* Ba3TiO5 (space group I4/mcm): PBE+U average volume per atom 18 Å^3/atom
* monoclinic S3 Sb2 (space group C2/m, No. 12): rev-vdW-DF2 average volume per atom 25 Å^3/atom [experimental value: S3 Sb2 (Pnma): volume = 24.37 Å³/atom (diffraction)]
* epsilon-Ti$_2$N (space group P4$_2$/mnm, No. 136): PET-OMAD-S (machine-learned potential) average volume per atom 12 Å^3/atom [experimental value: volume = 12.37 Å³/atom (diffraction)]
* rhombohedral Al1 In1 O3 (space group R32, No. 155): LDA average volume per atom 10 Å^3/atom
* orthorhombic C1 N2 Ta3 (space group Amm2, No. 38): SevenNet-l3i5 (machine-learned potential) average volume per atom 12 Å^3/atom
* monoclinic Mg3 S8 Zn5 (space group Pm, No. 6): LDA average volume per atom 20 Å^3/atom
* orthorhombic Cu1 In1 O4 Sn1 (space group Imma, No. 74): SevenNet-0 (machine-learned potential) average volume per atom 13 Å^3/atom
* CsO3Cl (space group Pmn21): PBE average volume per atom 21 Å^3/atom [experimental value: CsO3Cl (R3m): volume = 19.67 Å³/atom (298 K, diffraction)]
* SrCaN (space group P2/m): PET-OMat-S (machine-learned potential) average volume per atom 27 Å^3/atom
* monoclinic Hf1 O4 Ti1 (space group P2/c, No. 13): PBEsol average volume per atom 13 Å^3/atom
* tetragonal P1 Ta1 (space group I4$_1$md, No. 109): PBEsol average volume per atom 16 Å^3/atom
* Ag (space group Fm-3m): SCC-DFTB (tight binding) average volume per atom 19 Å^3/atom [experimental value: volume = 17.05 Å³/atom (293 K, diffraction)]